Calculations on orthorhombic La2Al3Sn [Pmm2] with HISS yield a V/N of 25.9 Å³/atom. With HSE06 hybrid DFT, we obtain for Na2MnSnBr6 [R3] a V/N of 30.4 Å³/atom. Calculations on orthorhombic K3AlP2 [Ibam] with HSE06 hybrid DFT yield a V/N of 29.1 Å³/atom. Measurements on K3AlP2 (P-1) find a volume of 29.67 Å³/atom (diffraction). Calculations on trigonal Ge3C [P-3m1] with TM yield a V/N of 16.8 Å³/atom. Calculations on InGaAl4As6 [P3m1] with DFT (PBEsol) yield a V/N of 23.6 Å³/atom. Calculations on trigonal Ag3Te2 [P-3m1] with rMS-RPBEl yield a V/N of 24.2 Å³/atom. Calculations on InGa2Al2N5 [Imm2] with r2SCAN meta-GGA yield a V/N of 11.7 Å³/atom. With HSE06 hybrid DFT, we obtain for cubic Fr2TlInBr6 [Fm-3m] a V/N of 40.6 Å³/atom. With PBEsol+D3(BJ), we obtain for rhombohedral MgHg4S4Se [R3m] a V/N of 25.1 Å³/atom. Calculations on hexagonal NaAgLiSb [P63mc] (+1% equibiaxial strain in (0001)) with HSE06 hybrid DFT yield a V/N of 22.5 Å³/atom. With DFT (PBEsol), we obtain for rhombohedral MgLa2ZrO6 [R-3] a V/N of 13.0 Å³/atom. Calculations on tetragonal NbZrTa2Ge2 [I4mm] with PET-MAD-S 1.6 (machine-learned potential) yield a V/N of 17.8 Å³/atom.